When O16 Tc1 Zn15 in Cm, monoclinic is calculated with r2SCAN, the mean atomic volume is 12 A^3/atom.

When MgCd4S5 in I-4 is calculated with r2SCAN, the mean atomic volume is 25 A^3/atom.

We ran r2SCAN+rVV10 on Ce1 Ga3 Mg1 in I-4m2, tetragonal and found that its mean atomic volume is 20 A^3/atom.

When B7 Ga24 N32 Os1 in P1, triclinic is calculated with r2SCAN, the mean atomic volume is 10 A^3/atom.

When Al3 Fe4 Si1 in P4/mmm, tetragonal is calculated with r2SCAN, the mean atomic volume is 12 A^3/atom.

We ran HSEsol on Ag8 Ga7 Lu1 Mg16 Te32 in I-42m, tetragonal and found that its mean atomic volume is 32 A^3/atom.

When Co1 Ni8 O32 Rh15 in P-1, triclinic is calculated with HSE06, the mean atomic volume is 11 A^3/atom.

We ran r2SCAN+rVV10 on KSnTe2 in I4/mcm and found that its mean atomic volume is 34 A^3/atom.

When Pb2 Pd7 Ti1 in I4/mmm, tetragonal is calculated with r2SCAN, the mean atomic volume is 17 A^3/atom.

We ran HSEsol on C1 Sb32 Sn16 Zn15 in P-4, tetragonal and found that its mean atomic volume is 31 A^3/atom.

When Cu1 Ir2 in P-3m1, trigonal is calculated with r2SCAN, the mean atomic volume is 13 A^3/atom.

We ran r2SCAN+U on As2 Ba1 O10 V2 in P21/c, monoclinic and found that its mean atomic volume is 14 A^3/atom.

When Ca3 Ga4 O9 (Cmm2) is measured, the volume is 13.39 Å³/atom (diffraction). When Ca3 Ga4 O9 in P-1, triclinic is calculated with HSE06, the mean atomic volume is 14 A^3/atom.

When Cu1 K2 Nb1 Se4 in Fddd, orthorhombic is calculated with r2SCAN+rVV10, the mean atomic volume is 28 A^3/atom.

We ran r2SCAN on In1 La2 Zn5 in Amm2, orthorhombic and found that its mean atomic volume is 21 A^3/atom.

We ran r2SCAN on PrZrO2N in P21/c and found that its mean atomic volume is 14 A^3/atom.

When Zr35Ti36TaAl36 in R-3m (no spin) is calculated with r2SCAN, the mean atomic volume is 18 A^3/atom.

When Ag2 Nb1 O6 Ta1 in P4/mmm, tetragonal is calculated with HSE06, the mean atomic volume is 12 A^3/atom.

We ran r2SCAN+rVV10 on La1 Pt1 in Cmcm, orthorhombic and found that its mean atomic volume is 25 A^3/atom.

We ran r2SCAN on Rh8 Sb23 in Pm, monoclinic (spin-restricted) and found that its mean atomic volume is 26 A^3/atom.

When Ba3AlO5 in P4/mbm is calculated with r2SCAN0, the mean atomic volume is 17 A^3/atom.

When NbGe2 in P6222 (no spin) is calculated with r2SCAN, the mean atomic volume is 16 A^3/atom.

We ran r2SCAN on Nb3 S5 in P1, triclinic and found that its mean atomic volume is 18 A^3/atom.

We ran r2SCAN on Fe1 Ge5 Re2 in P-4n2, tetragonal and found that its mean atomic volume is 15 A^3/atom.

We ran r2SCAN on Cu16Zn7MnSn8Se24S8 in P1 and found that its mean atomic volume is 22 A^3/atom.

When Al1 Co2 Sc6 in Immm, orthorhombic (spin-restricted) is calculated with r2SCAN, the mean atomic volume is 20 A^3/atom.

We ran r2SCAN on O3-LiMoO2 and found that its mean atomic volume is 9 A^3/atom.

We ran r2SCAN+rVV10 on Ni8 Zn1 in P-1, triclinic and found that its mean atomic volume is 11 A^3/atom.

Measurements on Ba2 Ge1 S10 Sb4 (P42/mbc) find a volume of 25.66 Å³/atom (293 K, diffraction). We ran r2SCAN+rVV10 on Ba2 Ge1 S10 Sb4 in P42/mbc, tetragonal and found that its mean atomic volume is 26 A^3/atom.

When Ag32 O15 in P-43m, cubic (spin-restricted) is calculated with r2SCAN, the mean atomic volume is 18 A^3/atom.

When pyrochlore Gd2Mn2O7 is calculated with r2SCAN, the mean atomic volume is 11 A^3/atom.

When Cr1 Lu1 Mg1 S4 in Imma, orthorhombic is calculated with r2SCAN, the mean atomic volume is 21 A^3/atom.